First-principles data

zinc-blende cadmium monosulfide by revTPSS => G_iso 15.4 GPa, isotropic Young's modulus 42.3 GPa, isotropic Poisson's ratio 0.373, elastic stiffness c11 66.6 GPa, elastic stiffness c12 49.9 GPa, elastic stiffness c13 49.9 GPa; vs experimental value: CdS (P63mc): Young's modulus = 42 GPa, Poisson's ratio = 0.38; CdS (hexagonal, P63mc): shear modulus = 15 GPa (polycrystal, 293 K)
rock-salt sodium bromide by BEEF-vdW => G_iso 12.1 GPa, isotropic Young's modulus 30.1 GPa, isotropic Poisson's ratio 0.240, elastic stiffness c11 40.0 GPa, elastic stiffness c12 8.9 GPa, elastic stiffness c13 8.9 GPa; vs experimental value: shear modulus = 11.6 GPa, Young's modulus = 29 GPa, Poisson's ratio = 0.264 (rock salt, 295 K, Hill average of single-crystal elastic constants, ultrasonic pulse), C11 = 39.7 GPa (NaCl type, single crystal, 298 K), C12 = 10.01 GPa (300 K)
ErPdBi in F-43m, No. 216 by HSE06 => G_iso 43.9 GPa, isotropic Young's modulus 113 GPa, isotropic Poisson's ratio 0.288, elastic stiffness c11 140 GPa, elastic stiffness c12 62.7 GPa, elastic stiffness c13 62.7 GPa; vs experimental value: Young's modulus = 110 GPa (half-Heusler, polycrystal, PEM)
hcp Tb in P63/mmc by PBE => G_iso 23.5 GPa, isotropic Young's modulus 58.6 GPa, isotropic Poisson's ratio 0.246, elastic stiffness c11 66.8 GPa, elastic stiffness c12 19.5 GPa, elastic stiffness c13 23.8 GPa; vs experimental value: shear modulus = 22.9 GPa (hcp), Young's modulus = 57.5 GPa (hcp), Poisson's ratio = 0.261, C11 = 68.55 GPa (295 K, measured values compiled by Hearmon), C12 = 25 GPa (single crystal), C13 = 21.8 GPa (hexagonal, single crystal, 298 K)